Calculated properties

Within GW (G₀W₀@LDA), B1 NaI is found to have a calculated minimum vertical band gap of 5.633 eV. In experiments on it, the band gap is 5.9 eV (at an uncertain temperature).

Mo4SSe3Te4 (Pm) was studied in HSE06@PBE, where its calculated minimum vertical band gap equals 1.404 eV.

bcc Pd was studied in GFN1-xTB (tight binding), where its E − E_fcc equals 20.89 meV/atom.

Within WC, ZrS2 (Fm-3m) is found to have an electronic density of states near the Fermi level (within about 0.2 eV) of 0.193 states/eV per atom, a mean Fermi speed of 3.225 10⁵ m/s and an E − E(P42/nmc) of 56.17 meV/atom.

Within PBEsol, TiKRbCl6 (F-43m) (+0.5% uniaxial strain parallel to [001]) is found to have a calculated density of 2.711 g/cc, a mean distance to the closest neighbouring atom of 2.586 angstrom, a shortest bond length from Ti to its first coordination sphere of 2.334 angstrom, a longest Ti bond length in the first coordination shell of 2.337 angstrom and a mean transverse normal strain of -0.158 %.

Within PET-OMat-S (machine-learned potential), Cu7Ni (C2/m) is found to have a minimum optical phonon frequency ω_min at the Γ point (imaginary modes negative) of 119.1 cm^-1.

BiIn (Immm) (+0.5% uniaxial strain parallel to [100]) was studied in PBEsol (remark: doubtful), where its E_strain equals 0.240 meV/atom.

In7P6As (R3m) (+1.6% (0001) biaxial strain) was studied in PBEsol, where its lattice constant a equals 4.245 angstrom, its lattice constant c equals 70.96 angstrom, its calculated density equals 4.788 g/cc, its mean distance to the closest neighbouring atom equals 2.557 angstrom, its shortest bond length from P to its first coordination sphere equals 2.548 angstrom and its longest P bond length in the first coordination shell equals 2.579 angstrom.

Within GFN1-xTB (tight binding), body-centered cubic Pt is found to have an atomic volume of 17.2 A^3/atom. In experiments on Pt (Fm-3m), the volume is 15.09 Å³/atom (diffraction).

In2Ga2SSe3 (P3m1) (-2.4% biaxial strain in the (0001) plane) was studied in PBE+D3(BJ), where its calculated band gap equals 1.00 eV.

Ta2LuLaO8 (C2) (+1% (001) biaxial strain) was studied in PET-OMat-S+D3(BJ) (machine-learned potential), where its E_strain equals 1.732 meV/atom and its mean in-plane normal stress in the tension-positive convention equals 2.061 GPa.

Cu2PtAl (P2/m) was studied in SCAN, where its atomic volume equals 12.8 A^3/atom.

Ta3NbP4 (Pmmm) was studied in PBE, where its enthalpy of formation equals -0.48 eV per atom.

RuPt (P4/mmm) was studied in PBE, where its electronic density of states near the Fermi level (within about 0.2 eV) equals 1.445 states/eV per atom and its mean Fermi speed equals 4.680 10⁵ m/s.

Within PBE, a 2D sheet of SnGeS4 (remark: doubtful: it includes the strain energy of another functional's geometry) is found to have an enthalpy of formation of -0.25 eV per atom.

NiAs-type SnPt (+2% uniaxial strain parallel to [11-20]) was studied in LDA+SOC, where its atomic volume equals 19.6 A^3/atom. In the lab, unstrained SnPt (P63/mmc) shows a volume of 19.91 Å³/atom (diffraction).